| compound | symmetry | case | expt. | theory | remark | result |
|---|---|---|---|---|---|---|
| tetragonal potassium niobium oxide | - | - | volume = 12.98 Å³/atom (diffraction) | DFT-PBE | - | mean atomic volume 13.4 A^3/atom |
| BiSbSe3 | - | freestanding sheet, bilayer, 0° twist, Se atop Sb | - | PBEsol+D3 | doubtful | EA 5.07 eV |
| NiPdMnFe | Pmmm, orthorhombic | - | - | MACE-MPA-0 (machine-learned potential) | - | mean atomic volume 13.2 A^3/atom |
| ZrSnS3Te | P2 | 2 + 2 superlattice | - | PET-OMAD-S (machine-learned potential) | - | K0 10 GPa |
| MgCdO2 | P-4m2 | - | - | DFT-PBEsol | - | ΘD (elastic) 333.5 K |
| GaAlSc4N6 | Pmmm, orthorhombic | (1,1) superlattice | - | PET-MAD-S 1.6+D3(BJ) (machine-learned potential) | - | K0 212 GPa |
| Fe2CoAg | Pmmm | - | - | DFT-PBEsol | doubtful: it includes the strain energy of another functional's geometry | formation enthalpy 0.26 eV/atom |
| BiSbSeTe2 | - | freestanding sheet, two monolayers stacked with a 180° twist, tellurium above selenium | - | r²SCAN+D3(BJ) | - | a 4.236 Å; average nearest-neighbor distance ⟨dNN⟩ 3.010 Å; thickness between the outermost atoms 17.47 Å; center-to-center interlayer distance 10.32 Å |